DFT results

Q: What does r2SCAN give for Mo2AsSb in #187?
A: The enthalpy of formation is 0.0 eV atom⁻¹.

As measured, unstrained ZnS (F-43m) has a highest zone-centre phonon of 277 cm⁻¹ (Raman scattering at room temperature).
Task: estimate the PBEsol result for zinc blende ZnS (-0.5% uniaxial strain along [111]) (remark: without LO-TO splitting).
Answer: highest phonon wavenumber at q = 0 (without LO–TO splitting) 282 cm^-1

Q: What does PBE give for B2 IrAl (at 2.5 GPa)?
A: The V/N is 14 Å3/atom.

Measurements on unstrained MgO (Fm-3m) find a volume of 9.35 Å³/atom (300 K, diffraction).
Q: What does PBEsol give for B1 MgO (-1% biaxial strain in the (001) plane)?
A: The V/N is 9 Å3/atom.

Task: estimate the LDA result for TiSi3C4 in #115.
Answer: hole effective mass mh* harmonically averaged over directions 0.676 m_0

Task: estimate the SCAN result for Sc3PbC in #221.
Answer: density of states N(E) averaged over approximately EF ± 0.2 eV 0.489 states/eV per atom

Task: estimate the revTPSS result for Ga2NP in #156.
Answer: calculated VBM–CBM gap 0.0 eV

Q: What does PBE give for ScP in #225 (on the lattice of ScAs)?
A: The density of states N(E) averaged over approximately EF ± 0.2 eV is 0.122 states/eV per atom, the G_Hill is 51.78 GPa, the E_Hill is 123.3 GPa, the elastic constant C11 is 140.2 GPa, the elastic constant C12 is 29.55 GPa and the elastic constant C44 is 49.53 GPa.

Task: estimate the PBE result for ScAl2N3 in P3m1 (+1% uniaxial strain along [0001]).
Answer: calculated Eg^dir 3.058 eV

When TiSi (Pnma) is measured, the density is 4.21 g/cm³ (X-ray).
Task: estimate the PBEsol result for TiSi in #225.
Answer: ρ_calc 3.947 g/cm^3, average nearest-neighbour interatomic distance 2.519 angstrom, lattice constant a 5.037 angstrom and average distance from the Si site to its 6 nearest neighbors 2.519 angstrom

Task: estimate the PET-OMAD-S (machine-learned potential) result for AlBNP in P3m1 (remark: without LO-TO splitting).
Answer: highest phonon wavenumber at q = 0 (without LO–TO splitting) 824 cm^-1

Experimentally, SnO2 (P42/mnm) has a volume of 11.92 Å³/atom (diffraction).
Task: estimate the AM05 result for rutile SnO2 in #136.
Answer: V/N 13 Å3/atom